First-principles data

MnFe5Co6 (Immm) by r²SCAN+DMFT at 600 K with a fixed double counting -> DMFT magnetic-ion character of the band-edge states (lesser of the two edge values, 0 if there is no gap or a broad band defines it) 0.00 %
MnZnSb (P2_1/m) by r2SCAN meta-GGA -> compression modulus 58 GPa
W3Mn20C6 (R-3m) by r2SCAN meta-GGA -> volume per atom 10.8 Å^3/atom
Th3B2N3 (Cmmm) by r²SCAN+rVV10 -> computed band-gap energy 0.00 eV
Sr2Cu(SeO3)2Cl2 (P2_1/c) by r2SCAN meta-GGA -> maximum on-site magnetic moment 0.69 Bohr magnetons, μ_0M_s 0.00 T, energy change from FM to the most stable non-FM ordering -12 meV per magnetic atom
(100)-oriented Rh surface by r2SCAN meta-GGA -> specific surface energy 2.67 J/m²
Y5AsSe4 (Immm) by the RPA on the bulk modulus (on r²SCAN's orbitals) -> bulk modulus K calculated within the RPA 85.4 GPa
Zr2N2S (P-3m1), (01-11) surface by r2SCAN meta-GGA -> specific surface energy 1.07 J/m²
Mo3Si4 (I4/mmm) by r2SCAN meta-GGA -> compression modulus 221 GPa
HfSi (Cmcm), spin polarisation off by r2SCAN meta-GGA -> volume per atom 16.9 Å^3/atom [experiment: HfSi (Pnma): volume 16.97 Å³/atom (diffraction)]
(0001)-oriented LiNbO3-type MgSnO3 surface by r2SCAN meta-GGA (remark: may be polar) -> specific surface energy 1.80 J/m²
Ca2Ni6P5 (I4/mmm) by r2SCAN meta-GGA -> compression modulus 139 GPa